Computed values

In experiments on Mo3Os (Pm-3n), the superconducting temperature is 12.7 K (A15, highest reported, composition may deviate from 3:1).
Q: What does anisotropic Eliashberg theory in PBEsol give for A15 Mo3Os in Pm-3n?
A: The Tc (aniso. Eliashberg) is 16.6 K.

Q: What does r2SCAN, of the electrons alone, at long wavelengths give for the strontium yttrium bismuth oxide Sr2YBiO6 in Fm-3m?
A: The n is 2.010 and the refractive index anisotropy (Δn) is 0.000.

Q: What does HSE06 give for the magnesium beryllium telluride MgBeTe2 in I-42d?
A: The net magnetization is 0.00 Bohr magnetons per atom.

As measured, FeAs2 (Pnnm) has a volume of 15.24 Å³/atom (diffraction).
Task: estimate the r2SCAN result for the iron arsenide FeAs2 in I4/mcm.
Answer: volume per atom 15.9 Å^3/atom

Q: What does PBEsol, Reuss's bound at 300 K give for the cerium cobalt silicide CeCoSi2 in Cmcm?
A: The Reuss lower bound on the bulk modulus at T = 300 K from GGA-PBEsol is 129 GPa.

Q: What does r2SCAN give for the Ba-Pt-Al compound BaPtAl3 in I4mm?
A: The net magnetization is 0.00 Bohr magnetons per atom.

Measurements on ZrAs (P63/mmc) find a volume of 20.16 Å³/atom (diffraction).
Task: estimate the r2SCAN+rVV10 result for the zirconium arsenide ZrAs in Fm-3m.
Answer: volume per atom 20.2 Å^3/atom

Experiment gives ZnSe (F-43m) an electronic permittivity of 5.7.
Task: estimate the r2SCAN result for zinc-blende ZnSe in F-43m.
Answer: high-frequency dielectric constant ε∞ 6.39

Q: What does r2SCAN give for Hf2CN in R-3m?
A: The net magnetization is 0.00 Bohr magnetons per atom.

Task: estimate the PBEsol result for MgZrF6 in Fm-3m.
Answer: static relative permittivity 5.6

Q: What does PBEsol, Reuss's bound at 300 K give for NaCl-type PaAs?
A: The Reuss lower bound on the bulk modulus at T = 300 K from GGA-PBEsol is 123 GPa.

Experimentally, ZnTe (F-43m) has a band gap of 2.26 eV.
Task: estimate the HSE06 result for ZnTe in F-43m.
Answer: calculated Eg 2.32 eV

Task: estimate the HSE06 result for half-Heusler LiMgSb.
Answer: calculated Eg^dir 2.51 eV

Task: estimate the r2SCAN with independent particles and HSE06's gap, where absorption reaches 1 per μm result for elpasolite Cs2KAlF6 in Fm-3m (gap: HSE06, wavelength: 193, thickness: 500).
Answer: optical absorption edge taken at α = 1 μm⁻¹ 9.51 eV

Q: What does r2SCAN+rVV10 give for elpasolite Cs2LiYCl6 in Fm-3m?
A: The modulus of rigidity (G) is 15 GPa and the elastic modulus is 37 GPa.

Q: What does PBEsol, Reuss's bound at 300 K give for CeNiAl2 in Cmcm?
A: The Reuss lower bound on the bulk modulus at T = 300 K from GGA-PBEsol is 77 GPa.

Task: estimate the r2SCAN result for the potassium calcium arsenide KCaAs in P4/nmm.
Answer: enthalpy of formation -1.04 eV atom⁻¹

Task: estimate the r2SCAN result for the barium zinc niobium oxide Ba3ZnNb2O9 in P-3m1.
Answer: volume per atom 13.8 Å^3/atom

Task: estimate the r2SCAN result for a (1 1 2) slab of platinum indium silicide Pt5InSi in P4/mmm.
Answer: work function Φ 5.14 eV

Task: estimate the r2SCAN result for double perovskite Ba2YSbO6.
Answer: ρ 6.44 g/cm³, decomposition energy (negative if stable) -110 meV/atom and cohesive energy per atom 5.73 eV atom⁻¹

Task: estimate the HSE06 result for AgMg2InS4 in Pmn21.
Answer: calculated Eg 2.87 eV

Q: What does BEEF-vdW give for YAgCdP2 in P3m1?
A: The ρ is 5.76 g/cm³.

Q: What does PBEsol give for Au2TiAl in Fm-3m?
A: The ρ is 12.01 g/cm³ and the total density of states (TDOS) at EF is 0.54 per eV per atom.

Task: estimate the r2SCAN result for ScPt2Si in Cmcm.
Answer: ρ 12.11 g/cm³, decomposition energy (negative if stable) -4 meV/atom, cohesive energy per atom 6.23 eV atom⁻¹ and total density of states (TDOS) at EF 0.25 per eV per atom

Q: What does r2SCAN give for A15 Nb3Ga in Pm-3n?
A: The ρ is 8.41 g/cm³, the decomposition energy (negative if stable) is 45 meV/atom, the cohesive energy per atom is 5.77 eV atom⁻¹ and the total density of states (TDOS) at EF is 1.55 per eV per atom.

Q: What does r2SCAN give for the sodium tantalum fluoride NaTaF6 in Fm-3m?
A: The static relative permittivity is 3.8.

Q: What does r2SCAN+rVV10 give for the cesium tin fluoride Cs2SnF6 in P-3m1 (remark: without LO-TO splitting)?
A: The highest Γ-point phonon frequency is 561 cm^-1.

Task: estimate the PBEsol result for Rh2ZnB2 in I4/mmm.
Answer: logarithmically averaged phonon energy ħω_log 24.0 meV and twice the first moment of the Eliashberg function α²F(ω) 249 meV²

Q: What does r2SCAN give for the potassium lithium sulfide KLiS in P4/nmm?
A: The ρ is 2.01 g/cm³, the decomposition energy (negative if stable) is -41 meV/atom and the cohesive energy per atom is 3.22 eV atom⁻¹.

Q: What does r2SCAN give for L21 ScNi2Al?
A: The net magnetization is 0.00 Bohr magnetons per atom.

Q: What does r2SCAN give for the tantalum nickel germanide Ta4NiGe in P4/mcc?
A: The volume per atom is 16.1 Å^3/atom.

Task: estimate the r2SCAN result for the niobium iron germanide Nb4FeGe in P4/mcc.
Answer: net magnetization 0.00 Bohr magnetons per atom